First-principles data

## Ca2MgPd4Al3 (#115)
LDA results
density of states N(E) averaged over approximately E_F ± 0.2 eV: 0.450 states/eV per atom

## Ag8Fe (#139)
PBEsol+SOC results
remark: not the ground state
density of states N(E) averaged over approximately E_F ± 0.2 eV: 0.706 states/eV per atom
largest local magnetic moment (spin contribution): 2.972 μ_B
maximum magnitude of the site-projected orbital moment: 0.137 μ_B

## Hf2GaC (#160)
HSE06 results
remark: doubtful: the average over energy may be far from the value at the Fermi level itself, and can even change the other way
density of states N(E) averaged over approximately E_F ± 0.2 eV: 0.188 states/eV per atom

## ordered IrGa0.2Al0.8 (#123), using the Co5GaAl4 cell parameters
WC results
density of states N(E) averaged over approximately E_F ± 0.2 eV: 0.213 states/eV per atom

## La2Au6Al (#164), +1.6% strain along the [0001] axis, no transverse cell relaxation
r²SCAN results
density of states N(E) averaged over approximately E_F ± 0.2 eV: 0.422 states/eV per atom
stress along the uniaxial loading direction (positive for tension): 2.128 GPa

## LaHf (#221)
GGA-PBEsol results
remark: doubtful
density of states N(E) averaged over approximately E_F ± 0.2 eV: 1.321 states/eV per atom
mean carrier speed at the Fermi energy: 3.113 10⁵ m/s

## Ag2CuIn2 (I4mm)
r²SCAN+rVV10 results
density of states N(E) averaged over approximately E_F ± 0.2 eV: 0.267 states/eV per atom

## AlB2-type ZrB2, under uniaxial strain of -2% in the [0001] direction
HSE06 results
density of states N(E) averaged over approximately E_F ± 0.2 eV: 0.084 states/eV per atom
energy relative to the unstrained structure: 5.581 meV per atom
stress along the uniaxial loading direction (positive for tension): -8.912 GPa

## Pt3AgCu4 (#25), under uniaxial strain of -2% in the [010] direction
HSE06 results
density of states N(E) averaged over approximately E_F ± 0.2 eV: 0.326 states/eV per atom
energy relative to the unstrained structure: 1.460 meV per atom
stress along the uniaxial loading direction (positive for tension): -1.450 GPa

## Fe3Ge (Pm-3m)
LDA results
density of states N(E) averaged over approximately E_F ± 0.2 eV: 1.174 states/eV per atom
mean carrier speed at the Fermi energy: 1.862 10⁵ m/s
degree of spin polarisation around E_F: -41.88 %
largest local magnetic moment (spin contribution): 1.845 μ_B
experimental value: ordered moment = 2.2 μB (for Fe, by magnetisation measurements)

## ordered YTa0.5Nb0.5Sn (#115)
GGA-PBEsol results
density of states N(E) averaged over approximately E_F ± 0.2 eV: 1.041 states/eV per atom

## Mn2Au4Ni3 (C2/m)
r²SCAN results
density of states N(E) averaged over approximately E_F ± 0.2 eV: 0.571 states/eV per atom
degree of spin polarisation around E_F: -41.23 %
largest local magnetic moment (spin contribution): 4.107 μ_B

## CoPtNiSi3 (#25), -3.6% strain along the [100] axis, no transverse cell relaxation
AM05 results
density of states N(E) averaged over approximately E_F ± 0.2 eV: 0.531 states/eV per atom

## zinc-blende CoN, biaxially strained by +1% in the (110) plane
rSCAN results
density of states N(E) averaged over approximately E_F ± 0.2 eV: 0.724 states/eV per atom
mean carrier speed at the Fermi energy: 4.925 10⁵ m/s

## Ti5Rh3 (#229)
WC results
density of states N(E) averaged over approximately E_F ± 0.2 eV: 1.124 states/eV per atom

## Zr3Ti3Pb2 (P-6m2)
r²SCAN-L results
density of states N(E) averaged over approximately E_F ± 0.2 eV: 1.078 states/eV per atom